First-principles data

Crystal	Symmetry	System	Theory	Remark	Result	measured
Ba<sub>2</sub>Pd<sub>6</sub>BSb	C2/m	neutral Pd vacancy, 30-atom cell, chemical potentials of the pure elements	GGA-PBEsol	-	defect formation energy 1.07 eV	-
ordered Sc<sub>1.5</sub>Al<sub>0.5</sub>N	P6<sub>3</sub>/mmc	S-on-N substitution, on 1 of 16 sublattice sites	r2SCAN meta-GGA	-	electronic DOS in a window of about ±0.4 eV centered on the Fermi energy 0.322 states/eV per atom	-
YRhGa	Pnma	-	PET-OMAD-S (machine-learned potential)	-	mean atomic volume 18.3 Å^3/atom	-
ZrTiCSe	P-6m2	neutral Se vacancy (next to 6 Zr), simulation box of 32 atoms	OFR2	-	electronic DOS in a window of about ±0.4 eV centered on the Fermi energy 0.359 states/eV per atom	-
MgHg<sub>2</sub>Se<sub>3</sub>	Imm2	-	EV93	-	m<sub>h</sub>* (harmonic average over directions) 0.210 m_0	-
NiAs-type aluminum monophosphide	-	-	optB88-vdW	doubtful	electronic DOS in a window of about ±0.4 eV centered on the Fermi energy 0.203 states/eV per atom	-
YZr<sub>2</sub>Pt<sub>9</sub>	P4/mmm	Hf-on-Zr substitution, on 1 of 4 sublattice sites	GGA-PBEsol	-	electronic DOS in a window of about ±0.4 eV centered on the Fermi energy 0.356 states/eV per atom	-
UAsS	P4/nmm	(100) surface, thickness t = 7.6 Å	GGA-PBEsol	-	vacuum work function 4.01 eV	-
VRh<sub>3</sub>	Pm-3m	Mo-on-Rh substitution, on 1 of 24 sublattice sites	OFR2	-	electronic DOS in a window of about ±0.4 eV centered on the Fermi energy 0.762 states/eV per atom	-
PNO	Cc	-	r2SCAN meta-GGA	-	unit cell dimension a 6.555 Å; cell parameter along the b axis 6.572 Å; unit-cell parameter c 4.618 Å	-
VFeSb	P6<sub>3</sub>/mmc	-	GGA-PBEsol	-	electronic DOS in a window of about ±0.2 eV centered on the Fermi energy 1.389 states/eV per atom; DOS spin polarization near E<sub>F</sub> 12.39 %	-
ordered P<sub>2</sub>Se<sub>2.75</sub>S<sub>0.25</sub>	P1	-	r²SCAN+D3(BJ)	doubtful	m<sub>h</sub>* (harmonic average over directions) 1.564 m_0	-
YSc<sub>4</sub>O	Cmcm	-	r2SCAN meta-GGA	-	electronic DOS in a window of about ±0.4 eV centered on the Fermi energy 1.040 states/eV per atom	-
3R-MoS2	R3m	-	HSE06+D3(BJ)	-	calculated largest gap near E<sub>F</sub> 1.434 eV; calculated gap between the highest occupied and lowest unoccupied levels 1.434 eV	-
BiAs<sub>7</sub>Se<sub>12</sub>	Pm	-	DFT-LDA	doubtful: it includes the strain energy of another functional's geometry	formation energy referenced to the Pnma phases of Bi<sub>2</sub>Se<sub>3</sub> and As<sub>2</sub>Se<sub>3</sub> 11.50 meV/atom	-
V4InC2As	P-6m2	(11-20) surface, 7.6 Å film	r²SCAN+SOC	-	electronic DOS in a window of about ±0.2 eV centered on the Fermi energy 0.786 states/eV per atom	-
Zn2Ga3Al6	R-3m	neutral Ga vacancy (site 1 of 2), 44-atom cell	vdW-DF2	-	electronic DOS in a window of about ±0.4 eV centered on the Fermi energy 0.365 states/eV per atom	-
titanium(II) telluride	P4/nmm	two-dimensional structure, 1L	r²SCAN+D3(BJ)	-	formation energy -0.67 eV/atom	-
Sc2Cu2Sn	P4/mbm	-	GGA-PBEsol	-	formation energy -0.49 eV/atom	-
hexagonal mercury oxide	-	Co-on-Hg substitution, 16.7% Co doping	HSE06 hybrid DFT	-	calculated largest gap near E<sub>F</sub> 1.575 eV; calculated gap between the highest occupied and lowest unoccupied levels 1.575 eV; total magnetization of the cell 3 μB; largest local spin magnetic moment μ<sub>spin</sub> 2.696 μB	undoped HgO (Pnma): band gap = 2.2 eV (at an unstated temperature)
Zr<sub>2</sub>Co<sub>2</sub>Sn	Cmmm	-	GGA-PBEsol	-	incompressibility 132 GPa	-
Ta<sub>4</sub>W<sub>2</sub>Mo<sub>3</sub>	P-3m1	(10-10) surface, thickness t = 11.7 Å	EAM (force field)	-	specific surface energy 2.60 J m⁻²	-
In<sub>4</sub>Ga<sub>3</sub>AlSe<sub>8</sub>	P-42m	neutral Al-on-In antisite defect, 32-atom cell, chemical potentials of the pure elements	r²SCAN+SOC	doubtful: it includes the strain energy of another functional's geometry	defect formation energy 0.68 eV	-
B20 PdAl	-	(110) surface, thickness t = 10.3 Å	r2SCAN meta-GGA	-	vacuum work function 4.64 eV	-